According to r2SCAN, PtSe2 (Fd-3m) (remark: doubtful) has an average lattice thermal conductivity at room temperature of 24.42 W/m·K and a lattice thermal conductivity (κxx + κyy + κzz)/3 at room temperature with one isotope per element of 25.24 W/m·K. In the lab, PtSe2 (P-3m1) shows a thermal conductivity of 38.9 W/(m K) (in the basal plane, 42 nm thick flake, from Eg mode, optothermal Raman). According to HSE06, MoIr2Cu (I4/mmm) has a V/N of 14 Å³ per atom. According to r2SCAN, L10 PtMn (-1.6% [001] uniaxial strain) has a total magnetic moment per atom of 0.0 μB per atom. According to PET-MAD-S 1.6 (machine-learned potential), ordered Mg0.5Zn0.5O (Pmmn) has an average lattice thermal conductivity at room temperature of 12.09 W/m·K and a lattice thermal conductivity (κxx + κyy + κzz)/3 at room temperature with one isotope per element of 12.29 W/m·K. At the evGW0@r2SCAN level, CsBeAs (P4/nmm) shows a calculated minimum direct band gap of 1.389 eV. According to HSE06, SrAuSb (F-43m) has a V/N of 29 Å³ per atom. In the lab, SrAuSb (P63/mmc) shows a volume of 27.40 Å³/atom (diffraction). At the LDA level, ordered Sn0.2Ge0.8 (R3m) (at a pressure of 3 GPa) shows a V/N of 23 Å³ per atom. At the MACE-MPA-0 (machine-learned potential) level, Ba2Au3Ga (Pmm2) shows a V/N of 29 Å³ per atom. At the PBEsol level, BaSrI2Br2 (Pmn2_1) shows a V/N of 34 Å³ per atom. At the PBEsol level, Ba2Rh2Zn (R-3m) (biaxial ε∥ = -2.4%, (0001) plane) (remark: doubtful: the cells may differ in a second way, such as a distortion that only some of them made, so their differences needn't come from the stated change; without LO-TO splitting) shows an ω_max(Γ) of 227 cm^-1. According to OFR2, Sc3Ga (I4/mmm) has a DOS near EF (about ±0.2 eV) of 0.978 states/eV per atom and an average band velocity magnitude at EF of 1.716 10⁵ m/s. According to rVV10, InSb3Se2Te4 (R3m) has a DOS near EF (about ±0.2 eV) of 0.036 states/eV per atom. At the HSE06 level, SrMg6In2 (P4/mmm) (remark: without LO-TO splitting) shows an ω_max(Γ) of 239 cm^-1. According to r2SCAN, Li2ZnGeSe4 (I-42m) has an E_form of -0.9 eV per atom. At the PET-OMat-S+D3(BJ) (machine-learned potential) level, LuGaTe3 (Cmc2_1) (cell parameters taken from ScGaTe3) (remark: without LO-TO splitting) shows an ω_max(Γ) of 225 cm^-1. At the r2SCAN level, Al2NP (Pmn2_1) (biaxial ε∥ = -1.5%, (001) plane) shows a longest Al–X distance (X = first-shell neighbor) of 2.001 Å and a lattice strain Δd/d0 of the (001) planes of 0.795 %. At the HSE06 level, Zr3PdAu5Al3 (Imm2) shows a DOS near EF (about ±0.4 eV) of 0.244 states/eV per atom. At the PBEsol level, ordered Ge0.5Si2.5C (Pmm2) (+2.4% [100] uniaxial strain) shows a softest optical mode frequency at q = 0 (negative if unstable) of 90.39 cm^-1. According to PBEsol, SrScAgS3 (Cmcm) has a bulk modulus of 63 GPa. According to mTASK, ZnTe (F-43m) (+1.2% uniaxial strain along [001]) has a calculated minimum direct band gap of 2.619 eV. Experimentally, unstrained ZnTe (F-43m) has a band gap of 2.26 eV. At the PBEsol level, La2CoGaSb (P4/mmm) shows a DOS near EF (about ±0.2 eV) of 0.494 states/eV per atom, a G_VRH of 32.94 GPa, an E_Hill of 85.28 GPa, an elastic modulus C11 of 92.52 GPa, an elastic modulus C12 of 57.30 GPa and an elastic modulus C13 of 36.52 GPa. According to HSE06, WInO4 (Cmmm) (biaxial ε∥ = +2%, (001) plane) has a calculated bandgap of 0.0 eV. According to LDA, MgLaPt2Al2 (P-3m1) has an E_form of -0.9 eV per atom. At the r2SCAN level, LT-TiPtGe shows an a-axis length of 5.947 Å, a density of 9.965 g/cc, a mean NN distance of 2.575 Å, a shortest Pt–neighbor distance in the first coordination shell of 2.575 Å and a longest Pt–X distance (X = first-shell neighbor) of 2.575 Å. In the lab, it shows a = 5.935 Å (powder, diffraction).